crystal & space group & case & functional & result & experiment \\
\hline
Cs$_2$La$_2$SSe$_3$ & No. 156 & - & OFR2 & calculated smallest direct gap 2.559 eV & - \\
B2 RuAl & Pm-3m & -3% uniaxial strain along [111] & r2SCAN-L & resistivity times mean free path, ρλ (in the basal plane) 5.628 10⁻¹⁶ Ω m²; resistivity times mean free path, ρλ (along c) 5.564 10⁻¹⁶ Ω m²; energy relative to the unstrained cell 13.61 meV/atom; uniaxial stress, positive in tension -11.23 GPa & - \\
NbIrCo$_4$ & No. 216 & - & SOGGA & volume 11.8 Å³/atom & - \\
HfZnAl$_2$ & No. 123 & - & HSE06 hybrid DFT & volume 16.6 Å³/atom & - \\
BaGeN2 & P4/nmm & - & DFT (PBEsol) & energy of formation -0.39 eV/atom & - \\
GaAlP$_2$ & No. 160 & +1.5% biaxial strain in the (0001) plane, other dimensions held & GFN1-xTB (tight binding) & lowest optical phonon at the zone centre (negative if imaginary) 83.62 cm⁻¹ & - \\
K$_2$NaI$_3$ & No. 71 & - & HSE06 hybrid DFT & calculated band gap 4.68 eV & - \\
γ-Si3N4 & Fd-3m & +0.8% uniaxial strain along [001] & DFT-LDA & volume 8.2 Å³/atom & unstrained Si3N4 (P63/m): volume 10.40 Å³/atom (295 K, diffraction) \\